Computed values

BLYP predicts that Eu2O2(SO4) in C2/c has a net magnetization of 1.33 μ_B/atom.
LDA gives Cr2AlC MAX phase in P63/mmc a net magnetization of 0.00 μ_B/atom.
Experiment gives MnV2O4 (Fd-3m) a saturation moment per atom of 0.293 μB (spinel, 4 K). PBE+U gives spinel MnV2O4 (remark: in its own antiferromagnetic order) a net magnetization of 0.00 μ_B/atom.
PBE+D3 predicts that chalcopyrite copper iron disulfide (remark: D3 may have made this false; in its own antiferromagnetic order) has a net magnetization of 0.00 μ_B/atom.
Experimentally, Co2B (I4/mcm) has a saturation moment per atom of 0.507 μB (printed per 3d atom). PBEsol gives Co2B (dicobalt boride) in I4/mcm a net magnetization of 0.61 μ_B/atom.
rev-vdW-DF2 predicts that orthorhombic chromium monoboride has a net magnetization of 0.00 μ_B/atom.
revPBE+D3 gives CeTe3 (cerium tritelluride) in Cmcm (remark: in its own antiferromagnetic order) a net magnetization of 0.00 μ_B/atom.
optB86b-vdW predicts that tetragonal CsO2 in I4/mmm has a net magnetization of 0.33 μ_B/atom.
BEEF-vdW gives L21 Pd2TiIn a net magnetization of 0.00 μ_B/atom.
optB88-vdW predicts that 1T-titanium(IV) telluride has a net magnetization of 0.00 μ_B/atom.
PBE+D3 gives Ce1 Ru2 Si2 in I4/mmm (remark: in its own antiferromagnetic order) a net magnetization of 0.00 μ_B/atom.
In experiments on FeNi3 (Pm-3m), the saturation moment per atom is 1.183 μB (magnetic induction). revPBE+D3 gives L12 FeNi3 in Pm-3m a net magnetization of 1.20 μ_B/atom.
vdW-DF-cx predicts that cubic Laves phase ZrCo2 has a net magnetization of 0.00 μ_B/atom.
optB86b-vdW predicts that kieserite-type FeSO4·H2O (remark: in its own antiferromagnetic order) has a net magnetization of 0.00 μ_B/atom.
revTPSS predicts that triclinic cupric tungstate in P-1 (remark: in its own antiferromagnetic order) has a net magnetization of 0.00 μ_B/atom.
B3LYP gives GdFe3(BO3)4 (gadolinium ferroborate) in R32 (remark: in its own antiferromagnetic order) a net magnetization of 0.00 μ_B/atom.
Experiment gives Ni (Fm-3m) a saturation moment per atom of 0.6 μB (fcc). revPBE+D3 gives Ni (nickel) a net magnetization of 0.64 μ_B/atom.
r2SCANh gives Cs2KMnF6 in Fm-3m a net magnetization of 0.40 μ_B/atom.
In experiments on LuFe2O4 (R-3m), the saturation moment per atom is 0.4143 μB (charge-ordered layered rhombohedral-derived, magnetisation). HSEsol gives LuFe2O4 in R-3m (remark: in its own antiferromagnetic order) a net magnetization of 0.00 μ_B/atom.
B3LYP gives O18 Pb2 Se5 V3 in Pnma (remark: in its own antiferromagnetic order) a net magnetization of 0.00 μ_B/atom.
AM05 gives K3GdF6 in P21/c a net magnetization of 0.70 μ_B/atom.
PBEsol gives monoclinic molybdenum(IV) oxide a net magnetization of 0.00 μ_B/atom.
rev-vdW-DF2 predicts that body-centered cubic vanadium metal has a net magnetization of 0.00 μ_B/atom.
In the lab, LuFeO3 (Pnma) shows a saturation moment per atom of 0.0108 μB (orthoferrite, in a saturating field, weak ferromagnetic moment of canted antiferromagnet). rev-vdW-DF2 predicts that LuFeO3 orthoferrite (remark: in its own antiferromagnetic order) has a net magnetization of 0.00 μ_B/atom.